Calculated properties

Within PBE, FePtNi₂ (Pmmm, #47) is found to have a volume of 12.5 Å³/atom. Within PBEsol, TiTaO₄ (Cmmm, #65) is found to have a volume of 11.1 Å³/atom. ZrVSi₂ (Pmc2₁, #26) was studied in PET-OMAD-S (machine-learned potential), where its volume equals 15.2 Å³/atom. Within PET-MAD-S 1.6 (machine-learned potential), ordered Ta₀.₅Nb₀.₅C (P6̄, #174) ((0001) in-plane biaxial strain of -0.8%) is found to have a volume of 12.1 Å³/atom. Within rev-vdW-DF2, In₂Ge₂O₅ (P3̄m1, #164) is found to have a volume of 13.6 Å³/atom. Within PBEsol, calcite-type FeBO₃ (R3̄c, #167) (antiferromagnetic order between adjacent (0001) planes) is found to have a volume of 8.8 Å³/atom. Measurements on FeBO3 (R-3c) find a volume of 8.95 Å³/atom (diffraction). Within MACE-MPA-0 (machine-learned potential), delafossite InAgO₂ is found to have a volume of 15.6 Å³/atom. Experiment gives InAgO2 (R-3m) a volume of 14.63 Å³/atom (diffraction). CrSe₂O₆ (P2₁/c, #14) was studied in PBE, where its volume equals 15.1 Å³/atom. HfZrCN (R3m, #160) ((0001) in-plane biaxial strain of -1.5%) was studied in PBEsol, where its volume equals 11.8 Å³/atom. Within PBE, HfGeSi₂O₈ (C222, #21) is found to have a volume of 10.7 Å³/atom. Within PET-OMAD-S (machine-learned potential), ordered Ga₀.₅Al₀.₅N (P3m1, #156) is found to have a volume of 10.9 Å³/atom. ordered Mg₀.₇₅Cd₀.₂₅ (Pm3̄m, #221) was studied in PBEsol, where its volume equals 21.3 Å³/atom. Within PBEsol, GaAl7As8 (P-4m2) (+3% biaxial strain in the (001) plane) is found to have a volume of 23.5 Å³/atom. MgCd₂CoO₄ (Cm, #8) (-4.5% strain applied along the [001] axis) was studied in MACE-MPA-0 (machine-learned potential), where its volume equals 14.4 Å³/atom. Within PET-OMat-S (machine-learned potential), InScNAs (P3m1) is found to have a volume of 20.8 Å³/atom. Within PBE, rock-salt SrS (Fm3̄m, #225) ((110) in-plane biaxial strain of +1.2%) is found to have a volume of 28.3 Å³/atom. Measurements on unstrained SrS (Fm-3m) find a volume of 27.27 Å³/atom (diffraction).